First-principles data

[GW (G0W0 from PBEsol)] GaN (space group P63/mmc), initial space group P63/mmc: calculated E_gap = 2.10 eV [experiment: GaN (phase not stated): band gap 3.4 eV (direct, approximate)]
[HSE06@PBE] LiTaO3 (space group R-3c), +3% biaxial strain in the (0001) plane: calculated E_gap = 4.99 eV [experiment: unstrained LiTaO3 (near-stoichiometric ferroelectric LiTaO3, R3c): optical gap 4.7 eV (UV-visible-NIR absorption)]
[DFT (PBE)] ordered MnSe0.5Te0.5 (space group P2/m), -3% uniaxial strain parallel to [001]: calculated E_gap = 0.17 eV [experiment: MnSe0.5Te0.5 (alloy, P63mc): band gap 2.7 eV (film, UV-visible optical transmission)]
[HSE06 hybrid DFT] BiTlS2 (space group P63/mmc), using the TlInS2 cell parameters: calculated E_gap = 0.00 eV [experiment: unstrained BiTlS2 (R-3m): band gap 0.4 eV]
[DFT (PBE)] zinc-blende BAs: calculated E_gap = 1.21 eV [experiment: band gap 1.82 eV (zincblende)]
[HSE06 hybrid DFT] AlInPSb (space group P3m1), using the GaAlPSb cell parameters: calculated E_gap = 1.17 eV
[vdW-DF-cx] VSiC2 (space group P63mc), -1.5% uniaxial strain parallel to [1-100]: calculated E_gap = 0.00 eV
[DFT (PBEsol)] Cd4Mg2S3Se3 (space group P3m1), under an applied pressure of 2 GPa: calculated E_gap = 1.04 eV
[HSE06@PBE] ordered Mg0.25Zn0.75O (space group Amm2), -1.2% uniaxial strain parallel to [010]: calculated E_gap = 2.98 eV [experiment: Mg0.25Zn0.75O (alloy, P63mc): band gap 3.83 eV (film, optical absorption)]
[DFT (PBE)] Sn2TiS6, two-dimensional structure, biaxial strain ε_∥ = +2.25%: calculated E_gap = 0.66 eV
[DFT-LDA] GeO2 (space group P63/mmc): calculated E_gap = 2.96 eV [experiment: GeO2 (rutile, P42/mnm): band gap 4.6 eV (single crystal, spectroscopic ellipsometry)]
[DFT-LDA] TaHfSe4 (space group P2/m): calculated E_gap = 0.00 eV
[r2SCAN meta-GGA] Al2CuAg (space group Pmm2): calculated E_gap = 0.00 eV
[DFT (PBEsol)] InLiOTe (space group Pmm2), (001)-plane biaxial strain: -2.25%, cell clamped out of plane: calculated E_gap = 0.00 eV
[GW (G0W0 from PBE)] SnRbBr3 (space group Pm-3m): calculated E_gap = 1.25 eV
[HSE06@PBE] 3R-MoSe2: calculated E_gap = 1.27 eV [experiment: MoSe2 (R3m): optical gap 1.54 eV (nanostructure, 1 layer, photoluminescence)]
[GW (G0W0 from PBE)] YSc2InN4 (space group I-4m2), -3% uniaxial strain along [110]: calculated E_gap = 1.38 eV
[LAK] SiP, two-dimensional structure: calculated E_gap = 2.47 eV
[PBEsol+SOC] VHfCN (space group R3m): calculated E_gap = 0.00 eV
[DFT (PBEsol)] Ta2ScAlO8 (space group P2), [001] axis strained by +3%, remaining dimensions unchanged: calculated E_gap = 3.32 eV
[PBE0] AlIn5P2As4 (space group Pm), (001)-plane biaxial strain: -0.8%: calculated E_gap = 1.52 eV
[r2SCAN meta-GGA] BaAl4 (space group I4/mmm): calculated E_gap = 0.00 eV
[DFT-LDA] orthorhombic InLiS2: calculated E_gap = 1.96 eV [experiment: band gap 3.57 eV (orthorhombic, direct)]
[BLYP] TiSi2TaC4 (space group P3m1), -1.6% biaxial strain in the (11-20) plane: calculated E_gap = 0.00 eV
[r2SCAN meta-GGA] rock-salt KF, under an applied pressure of 12 GPa: calculated E_gap = 8.13 eV [experiment: KF (Fm-3m) at ambient pressure: band gap 10.9 eV]
[PBE+D3] ZnCa5O6 (space group P-6m2), (0001)-plane biaxial strain: +3%: calculated E_gap = 2.22 eV
[r2SCAN meta-GGA] ZnGeN2 (space group Ima2), under an applied pressure of 5 GPa: calculated E_gap = 0.00 eV [experiment: ZnGeN2 (Pna21) at ambient pressure: band gap 3.2 eV (powder, diffuse reflectance at room temperature)]
[r2SCAN0] CaIrS2O (space group Cmcm), at 10 GPa: calculated E_gap = 0.00 eV
[DFT (PBE)] YbBaPBr (space group R3m) (remark: 4f levels left out): calculated E_gap = 1.39 eV
[SCAN] rutile NbO2 (space group P42/mnm), at 8 GPa: calculated E_gap = 0.00 eV [experiment: NbO2 (I41/a) at ambient pressure: band gap 0.88 eV]
[HSE06@PBE] ZnCd3S2Se2 (space group Cmm2): calculated E_gap = 1.81 eV
[GLLB-SC] SnCa3I8 (space group P3m1), (0001)-plane biaxial strain: -0.5%: calculated E_gap = 3.38 eV